Simulation summary

1. alpha-GeSe (space group Pnma), sheet, 2 layers: rev-vdW-DF2 valence band maximum below the vacuum level 4.7 eV [measured: GeSe (orthorhombic (GeS-type, Pnma)): ionisation energy = 5.47 eV (photoemission)]
2. Ti, (10-10) film, about 13 Å thick, with Ag for the outermost Ti: DFT-PBE work function Φ 4.3 eV
3. HfCoNiSi2 (space group C2/m): DFT-PBEsol volume 13 Å³/atom
4. SnGeSi (space group P3m1), Ga substituting for Sn (next to 4 Si), 1 in 8: DFT (LDA) density of states within about 0.4 eV of the Fermi energy 0.130 states/eV per atom
5. rhombohedral ordered Ga0.5Al0.5P (space group R3m), As incorporated on the P sublattice (next to 3 Al and 1 P), site fraction 1/14: DFT-PBE energy of substitution 0.3 eV
6. orthorhombic Cd2ZnSeTe2 (space group Imm2): PET-OMat-S (machine-learned potential) volume 32 Å³/atom
7. hexagonal ZrCo6Si6 (zirconium cobalt silicide) (space group P6/mmm): RPBE (remark: doubtful: the average over energy may be far from the value at the Fermi level itself, and can even change the other way) density of states within about 0.4 eV of the Fermi energy 0.593 states/eV per atom
8. trigonal In3NPSb (space group P3m1), (11-20) facet, 6.1 Å thick layer: DFT (r2SCAN) electron affinity χ 4.5 eV
9. cubic NbNiSi (niobium nickel silicide) (space group F-43m), (110) facet, 4.0 Å thick layer: DFT-PBEsol mean distance to the closest neighbouring atom 2.351 Å, separation of the film's two opposite outermost atomic planes 2.031 Å, min. internuclear distance 2.310 Å
10. W4Se7Te (space group Pm), neutral Se vacancy (site 4 of 7), 24-atom cell, from the pure elements: MACE-MPA-0+D3(BJ) (machine-learned potential) energy of formation 3.1 eV
11. trigonal CrPtTe4 (chromium platinum telluride) (space group P-3m1), (10-10) facet, 3.4 Å thick layer: DFT-PBEsol highest spin moment of any atom 3.305 Bohr magnetons
12. orthorhombic Pb2SnSeTe2 (space group Imm2), (100) facet, 6.7 Å thick layer: DFT (r2SCAN) electron affinity χ 4.3 eV
13. alpha-quartz SiO2, (0001) facet, 5.5 Å thick layer: HSE06@PBE electron affinity χ 4.4 eV [measured: SiO2 (phase not stated): electron affinity = 0.9 eV]
14. HfSe2 (hafnium selenide), freestanding sheet: DFT-PBEsol valence band maximum below the vacuum level 5.5 eV
15. hcp Ni, (0001) facet, 11.9 Å thick layer: DFT (LDA) surface energy γ 2.4 J m⁻² [measured: Ni (Fm-3m): mean surface energy = 1.73 J/m²]
16. KSbSe2 (space group P2/c): rev-vdW-DF2 (remark: doubtful: it includes the strain energy of another functional's geometry) E_f -0.7 eV atom⁻¹
17. trigonal TlAlPAs (space group P3m1), (11-20) facet, 6.2 Å thick layer: DFT-PBEsol electron affinity χ 4.6 eV
18. monoclinic MgZn5O6 (magnesium zinc oxide) (space group Cm), In incorporated on the Zn sublattice (site 1 of 5), site fraction 1/15: DFT (r2SCAN) a-axis lattice constant 11.93 Å, length of lattice vector b 3.269 Å, cell parameter along the c axis 7.693 Å, doped-site bond distance d_avg, averaged over the 4 nearest neighbours 2.086 Å, volumetric strain based on volume per atom 2.453 %
19. Ga2PAs (space group P-4m2), (100) surface, 17.7 Å film: HSE06@PBE valence band maximum below the vacuum level 5.4 eV
20. BaCuF4 (space group Cmc21), neutral Ba vacancy, 24-atom cell: DFT-PBEsol (remark: doubtful) total spin moment per cell 0.000 Bohr magnetons, highest spin moment of any atom 0.900 Bohr magnetons
21. rhombohedral ordered In0.25Ga0.75Sb (space group R3m): DFT-PBE a-axis lattice constant 4.472 Å, cell parameter along the c axis 43.84 Å
22. monoclinic ordered Ta0.5Nb0.5As0.5P0.5 (space group Cm), neutral As antisite on the Nb site (next to 2 As and 4 P), calculated in a cell of 36 atoms: hybrid DFT (HSE06) (remark: doubtful: the moment doesn't fit the electron count, so bands are partly filled on this k-mesh) calculated energy separation between the highest filled and lowest empty states 0.000 eV, total spin moment per cell 1 Bohr magnetons, highest spin moment of any atom 0.230 Bohr magnetons
23. rhombohedral ZrTaC2 (zirconium tantalum carbide) (space group R-3m), W incorporated on the Ta sublattice, W doping level: 25%: DFT (r2SCAN) density of states within about 0.4 eV of the Fermi energy 0.283 states/eV per atom
24. CePd2Si2 (space group I4/mmm), Ga substituting for Si, under -1.6% of biaxial strain in the (001) plane, 1 in 10: RPBE density of states within about 0.4 eV of the Fermi energy 1.588 states/eV per atom, spin polarization around the Fermi energy 22.64 %, highest spin moment of any atom 0.310 Bohr magnetons
25. tetragonal Fe2PBr (space group P4mm), freestanding sheet, 3-layer stack: PBE+rVV10L magnetic moment 1.2 μ_B/atom
26. trigonal ordered HfS1.75Se0.25 (space group P3m1), Cl incorporated on the S sublattice (site 2 of 3), site fraction 1/21: DFT-PBE (remark: doubtful: it includes the strain energy of another functional's geometry) energy of substitution 0.0 eV
27. trigonal ZnSiN2 (space group P3m1), (11-20) facet, 4.6 Å thick layer: PBE0@PBE electron affinity χ 3.7 eV
28. hcp Ru (space group P63/mmc), (10-10) surface, 9.3 Å film: PW91 calculated bandgap energy 0.0 eV [measured: bulk Ru (P63/mmc): band gap = 0 eV (a metal, no gap)]
29. monoclinic SnGeSiN4 (space group Pm), neutral vacancy on the Sn sublattice (site 1 of 2), 28-atom simulation cell, with respect to the elemental phases: DFT-PBE energy of formation 7.5 eV
30. tetragonal intermetallic CoCuAl2 (space group P4/mmm), (110) facet, 6.1 Å thick layer: DFT-PBEsol (remark: doubtful: it includes the strain energy of another functional's geometry) surface energy γ 1.8 J m⁻²
31. Fe3Ni2 (space group R-3m): MACE-MPA-0 (machine-learned potential) GH 51.34 GPa, Young's modulus E in the Hill approximation 140.3 GPa, elastic stiffness c11 310.9 GPa, elastic stiffness c12 142.5 GPa, elastic stiffness c13 83.46 GPa, elastic stiffness c33 337.1 GPa [measured: Fe0.60Ni0.40 (alloy, Fm-3m): shear modulus = 72 GPa (paramagnetic-state modulus)]
32. monoclinic MgSiO3 (space group C2/m): HSE06@PBE calculated bandgap energy 6.3 eV [measured: MgSiO3 (enstatite, Pbca): band gap = 8.8 eV (300 K, normal-incidence specular reflectance)]